Calculated properties

| Compound | Space group | Case | Functional | Remark | Result | experiment |
|---|---|---|---|---|---|---|
| Be2KBO3F2 | R32 | - | GW (G₀W₀@PBE) | - | calculated smallest direct gap 9.270 eV | optical gap = 9.7 eV (7 K, lowest) |
| MoTiC2 | P4/mmm | fixed TiZrC2 cell | DFT-PBEsol | - | mean distance to the nearest neighbour 2.246 Å; mean distance from the Mo site to its 6 nearest neighbours 2.253 Å | - |
| wurtzite magnesium telluride | - | +0.75% isotropic strain within the (0001) plane | DFT-PBE | - | strain normal to the (0001) plane -0.612 % | - |
| Ni3V13 | P4/mmm | - | MACE-MPA-0 (machine-learned potential) | - | shear modulus (Hill average) 56.56 GPa; Young's modulus (Hill average) 154.9 GPa; elastic constant C11 261.8 GPa; elastic constant C12 162.9 GPa; elastic constant C13 165.8 GPa; elastic constant C33 261.5 GPa | - |
| NiPdGe2 | Pmn2_1 | +1% [010] uniaxial strain | DFT-PBE | - | density of states within about 0.2 eV of the Fermi level 0.286 states/eV per atom | - |
| Be2HgCdS4 | P3m1 | - | hybrid DFT (HSE06) | - | calculated band gap 1.89 eV | - |
| CrHg2O3 | C2/c | - | DFT (r2SCAN) | - | magnetic moment 0.00 μB per atom | - |
| MnFe2CoNi12 | R-3m | - | PET-OMat-S (machine-learned potential) | - | lowest optical phonon at the zone centre (negative if imaginary) 103.4 cm⁻¹ | - |
| InAg3 | P-3m1 | -2.4% isotropic strain within the (0001) plane | PET-OMat-S (machine-learned potential) | - | energy relative to the unstrained cell 9.866 meV/atom; mean in-plane stress, positive in tension -2.154 GPa | - |
| ScNbVMo | Pm | +2.25% uniaxial strain along [100] | PW91 | - | calculated band gap 0.00 eV | - |
| TiZnLi2H8 | P-1 | +3% [001] uniaxial strain, lateral dimensions fixed | PBE0 | - | calculated band gap 3.15 eV | - |
| rock-salt yttrium monoarsenide | - | - | DFT-PBE | without LO-TO splitting | highest zone-center phonon 177 cm⁻¹ | - |
| Ge2Y2Te5 | P-3m1 | fixed Ge2Sb2Te5 cell | rev-vdW-DF2 | - | calculated band gap 0.86 eV | - |
| LiNbS3 | R-3c | - | MACE-MPA-0 (machine-learned potential) | - | volume 20.0 Å³ per atom | - |
| TiSiC2 | Ima2 | - | DFT-PBEsol | doubtful | static dielectric constant 19.8 | - |
| niobium monophosphide | I4_1md | - | DFT (LDA) | - | elastic constant C44 99.77 GPa; Poisson's ratio (Hill average) 0.274; longitudinal speed of sound in a polycrystal 7.347 km/s; transverse speed of sound in a polycrystal 4.101 km/s; elastic Debye temperature 546.6 K | C44 = 109 GPa (tetragonal non-centrosymmetric, single crystal, 77 K, ultrasound pulse-echo) |
| MoWTaN3 | P-6m2 | - | PET-OMAD-S (machine-learned potential) | - | formation energy -0.73 eV per atom | - |
| AlZnZr4C2 | P-6m2 | - | DFT-PBE | - | density 5.762 g/cm³; mean distance to the nearest neighbour 2.484 Å; lattice constant a 3.317 Å; lattice constant c 14.56 Å; mean distance from the Zn site to its 12 nearest neighbours 3.177 Å | - |
| beta-tin(IV) nitride | - | - | SevenNet-0 (machine-learned potential) | - | formation energy 0.24 eV per atom | - |
| MoSSe | P-6m2 | +1.5% isotropic strain within the (0001) plane | B3LYP | - | calculated smallest direct gap 1.538 eV | - |
| ZrHf2Si3N8 | P1 | - | r²SCAN+D3(BJ)-ATM | doubtful: it includes the strain energy of another functional's geometry | formation energy -1.35 eV per atom | - |
| orthorhombic germanium(II) sulfide | Pnma | -2% [010] uniaxial strain | DFT (LDA) | - | calculated band gap 0.98 eV | unstrained GeS (orthorhombic, Pnma): band gap = 1.65 eV (direct) |
| NbWSe4 | P-6m2 | - | optB88-vdW | doubtful: it includes the strain energy of another functional's geometry | formation energy -0.66 eV per atom | - |
| TiTaNbC3 | I4mm | -0.8% biaxial strain in the (001) plane | DFT-PBEsol | - | density of states within about 0.2 eV of the Fermi level 0.321 states/eV per atom; energy relative to the unstrained cell 3.287 meV/atom; mean in-plane stress, positive in tension -6.383 GPa | - |